First-principles data

With r2SCAN, we obtain for the (012) surface of Nb2NiP in P21/m (no spin) a workfunction of 4.3 eV.

Calculations on the point defect Ni_i in AlS in R3m, No. 160 with r²SCAN+rVV10, against HSE06's band edges yield a donor CTL below the CB minimum of 1.25 eV and a depth of the deepest CTL from the closest band edge of 0.96 eV.

With r2SCAN, we obtain for Rb2Be2Si2O7 in Pnn2, No. 34 a mass per unit volume of 3.11 g cm⁻³, a formation energy with respect to competing phases of -1 meV atom⁻¹ and a cohesive energy (E_coh) of 5.76 eV/atom. In the lab, it shows a density of 3.2 g/cm³ (single crystal).

Calculations on a MgCd3S4(1 1 0) slab in Pmn21, No. 31 with r²SCAN+rVV10 yield a γ_surf of 0.6 J/m^2.

With r2SCAN, we obtain for wurtz-stannite Cu2MgSiS4 a mass per unit volume of 3.44 g cm⁻³, a formation energy with respect to competing phases of 1 meV atom⁻¹ and a cohesive energy (E_coh) of 4.09 eV/atom. As measured, it has a density of 3.392 g/cm³ (orthorhombic, from X-ray cell).

With r²SCAN+rVV10, we obtain for rock-salt LaP a magnetic moment of 0.0 μB/atom.

With r2SCAN, we obtain for a Ba2SrV2O8(01-15) slab in R3m, No. 160 (on: anion) a H adsorption energy at an anion site of 0.46 eV.

Calculations on orthorhombic MgGeN2 in Pna21 with HSE06 yield a calculated smallest direct gap of 4.14 eV and a bandgap calculated with spin–orbit coupling (SOC) of 4.14 eV. Experimentally, MgGeN2 (Pna21) has a band gap of 4.28 eV (film, optical transmittance).